cubic BaTiO3 [Pm-3m] by GGA-PBEsol => theoretical largest energy gap near the Fermi level 1.724 eV, theoretical energy of the lowest unoccupied state relative to the highest occupied state 1.724 eV; vs lab value: band gap 3.41 eV (thermal gap from high-temperature equilibrium conductivity (above 600 C), conductivity minimum vs PO2)
monoclinic InSe, ultrathin sheet, 2 layers by HSE06@PBE => theoretical minimum direct band gap 2.314 eV; vs lab value: bulk InSe (rhombohedral, R3m): smallest direct gap 1.35 eV
hexagonal TaMoS4 [#187], neutral Ta-site vacancy, 24-atom cell by PBE+D3(BJ) => mean radial shift ⟨Δr⟩ of the defect's first neighbours (negative if inward) 0.021 angstrom, maximum host-atom displacement 0.069 angstrom
tetragonal Pb4SnS3Te2 [#107], (010) surface plane, 6.2 Å film by r2SCAN+rVV10 => theoretical band gap Eg 0.80 eV
Sc2CS [P3m1], (11-20) surface, 5.7 Å film by GGA-PBE => E_vac − E_VBM 3.51 eV
Si3C [R3m] by LDA => electronic DOS in a window of about ±0.2 eV centered on the Fermi energy 0.230 states/eV per atom, average band velocity magnitude at EF 8.204 10⁵ m/s
MgZnSe2 [P3m1], (11-20) surface, 4.1 Å film by HSE => E_vac − E_VBM 6.88 eV
orthorhombic YbSi [#63] by GGA-PBEsol (remark: 4f levels left out) => theoretical band gap Eg 0.00 eV
monoclinic WMoGe2Si2 [#12], (100) surface plane, 8.1 Å film by GGA-PBE => avg. NN distance rNN 2.598 angstrom, film thickness (nucleus to nucleus) 6.922 angstrom, shortest interatomic distance 2.529 angstrom
orthorhombic In3PSb2 [#44] by GGA-PBEsol => average volume per atom 31.3 Å³ per atom
In2GaAl3P2N4 [P1] by GGA-PBEsol (remark: doubtful: it includes the strain energy of another functional's geometry) => mixing energy relative to In2GaAl3N6 and In2GaAl3P6 in the P31m structure 81.80 meV/atom
BaCu3Ga4 [P4/mmm], Co substituting for Cu (8-fold site), 16.7% Co by GGA-PBE => unit-cell edge length a 4.290 angstrom, cell parameter along the c axis 8.306 angstrom, doped-site bond distance d_avg, averaged over the 8 nearest neighbours 2.480 angstrom, volumetric strain based on volume per atom -1.708 %
monoclinic TiPd2PtSi3Ge [#6] by GGA-PBEsol => ρ_calc 8.439 g/cm³, avg. NN distance rNN 2.475 angstrom, unit-cell edge length a 5.830 angstrom, b 3.200 angstrom, cell parameter along the c axis 6.462 angstrom, lattice parameter β (conventional cell) 90.44 deg
monoclinic BiSb3S6 [#8] by LDA (remark: doubtful: it includes the strain energy of another functional's geometry) => formation energy -0.33 eV atom⁻¹
trigonal ordered Sn0.375Ge0.625 [#156], neutral Sn-site vacancy (site 2 of 3), 32-atom cell, Sn-rich by r²SCAN (remark: doubtful: it includes the strain energy of another functional's geometry) => E_f 2.71 eV
Ir2Al9 [P21/c], (001) surface, 4.4 Å film by PET-OMat-S (machine-learned potential) => surface energy 1.54 J m-2
trigonal ordered Mg0.5Zn0.5O [#156], (11-20) surface plane, 8.2 Å film by GGA-PBE => E_vac − E_CBM 3.18 eV
tetragonal CuCr2S4 [#141], substitutional Pt impurity at the Cr site, 1 in 8 by LDA (remark: doubtful: it includes the strain energy of another functional's geometry) => substitution energy 0.75 eV
hexagonal BaAgBi [#194] by GGA-PBEsol => formation energy -0.67 eV atom⁻¹
rhombohedral Hg2Zn3S4Se [#160], (11-20) surface plane, 7.9 Å film by PBEsol+D3 (remark: doubtful: it includes the strain energy of another functional's geometry) => surface energy 0.56 J m-2
hexagonal TiO [#187], (11-20) surface plane, 7.0 Å film by GGA-PBEsol => surface energy 2.45 J m-2
orthorhombic PtSi [Pnma], neutral Pt interstitial, 32-atom cell by GGA-PBE => maximum host-atom displacement 0.376 angstrom
In2SeS [P63mc], sheet, 2 layers by HSE06@PBE => theoretical band gap Eg 1.84 eV
cubic GaP, (110) surface plane, 9.6 Å film by r²SCAN => E_vac − E_CBM 4.38 eV; vs lab value: electron affinity 3.74 eV ((110) face, photoemission ionisation energy less the band gap)
monoclinic ordered WSe1.5S0.5 [#8], ultrathin sheet, 1 layer by HSE06@PBE (remark: doubtful) => E_vac − E_CBM 3.40 eV
CsCl-type AlNi, (110) surface plane, 10.2 Å film by LDA (remark: doubtful: it includes the strain energy of another functional's geometry) => surface energy 2.11 J m-2
orthorhombic ordered W0.75Mo0.25S2 [#25], neutral W-site vacancy (site 3 of 3), 24-atom cell, from the pure elements by r2SCAN+rVV10 (remark: doubtful: it includes the strain energy of another functional's geometry) => E_f 6.76 eV
layered LiMoO2 [#166], (11-20) surface plane, 8.3 Å film by GGA-PBEsol => electron work function 3.29 eV
rhombohedral Th3Au4 [#148] by GGA-PBEsol => electronic DOS in a window of about ±0.4 eV centered on the Fermi energy 0.951 states/eV per atom
monoclinic In3Al2As4Sb [#8] by GGA-PBE => conduction-band effective mass 0.03 m_e
monoclinic SiGeS2Se2 [#11] by optB88-vdW (remark: doubtful: it includes the strain energy of another functional's geometry) => formation energy -0.32 eV atom⁻¹
tetragonal Zr2CO [#123], (110) surface plane, 4.6 Å film by GGA-PBEsol => surface energy 1.57 J m-2